{"compound": "KCuTiN2", "space_group": "P-4m2", "system": "ε_biax = -0.5% in the (001) plane", "method": "LDA", "electron effective mass m* [mₑ]": 0.85}
{"compound": "Y6ScInN8", "space_group": "C2/m", "method": "PBEsol", "harmonic average of the effective mass of holes over crystal directions [mₑ]": 0.513}
{"compound": "LiPt2", "space_group": "Fd-3m", "method": "PBE", "crystal density [g/cm3]": 12.85, "average nearest-neighbour interatomic distance [Å]": 2.779, "lattice parameter a [Å]": 7.432, "⟨dNN⟩ (Li site, 16-fold coordination) [Å]": 3.115, "experimental value": "a = 7.6 Å (diffraction)"}
{"compound": "HfWSe5", "space_group": "Pmn2_1", "system": "pressure: 2.5 GPa", "method": "PET-MAD-S 1.6 (machine-learned potential)", "cell volume per atom [Å^3/atom]": 29.1}
{"compound": "rock-salt tin monocarbide", "method": "PET-OMAD-S (machine-learned potential)", "cell volume per atom [Å^3/atom]": 13.3}
{"compound": "ZrVSi2", "space_group": "Pmn2_1", "method": "AM05", "electronic density of states near the Fermi level (within about 0.2 eV) [states/eV per atom]": 0.658}
{"compound": "SrCaSn2O6", "space_group": "P4/mmm", "method": "SevenNet-0 (machine-learned potential)", "bulk elastic modulus [GPa]": 143}
{"compound": "PbSc2NbO6", "space_group": "R32", "method": "MS2", "remark": "doubtful: it includes the strain energy of another functional's geometry", "formation energy from the elements [eV/atom]": -2.61}
{"compound": "Ge8S3Se3Te2", "space_group": "Pm", "method": "revTPSS", "remark": "doubtful: it includes the strain energy of another functional's geometry", "formation energy from the elements [eV/atom]": -0.21}
{"compound": "gamma-brass (Cu5Zn8)", "system": "ε_biax = +0.5% in the (001) plane", "method": "PBE", "cell volume per atom [Å^3/atom]": 13.6, "experimental value": "unstrained Cu5Zn8 (I-43m): volume 13.46 Å³/atom (diffraction)"}
{"compound": "NaLaRu2O6", "space_group": "Imm2", "method": "r2SCAN", "lattice parameter a [Å]": 5.483, "lattice parameter b [Å]": 7.707, "c lattice constant [Å]": 5.540, "crystal density [g/cm3]": 6.525, "average nearest-neighbour interatomic distance [Å]": 2.056}
{"compound": "Ru2Pt", "space_group": "P-3m1", "system": "keeping the Ru2Co lattice", "method": "PBE", "remark": "doubtful", "free-carrier plasma energy in the c direction [eV]": 6.520}
{"compound": "Hf4ZrSe10", "system": "nanosheet", "method": "PBEsol", "EA [eV]": 5.09}
{"compound": "rock-salt PbSe", "space_group": "Fm-3m", "system": "-0.8% biaxial strain in the (001) plane", "method": "r2SCAN", "lowest zone-centre optic mode frequency (negative when imaginary) [cm^-1]": 29.86}
{"compound": "Ga3AlO6", "space_group": "Cm", "method": "PBE0@PBE", "calculated bandgap energy [eV]": 4.93, "experimental value": "Al0.5Ga1.5O3 (alloy, monoclinic beta, C2/m): band gap 5.15 eV (film, XPS energy loss onset)"}
{"compound": "GaAlAs2", "space_group": "P1", "system": "ordered, space group Cm", "method": "r2SCAN", "lattice parameter a [Å]": 4.012, "lattice parameter b [Å]": 6.945, "c lattice constant [Å]": 6.948, "crystal density [g/cm3]": 4.486, "average nearest-neighbour interatomic distance [Å]": 2.455}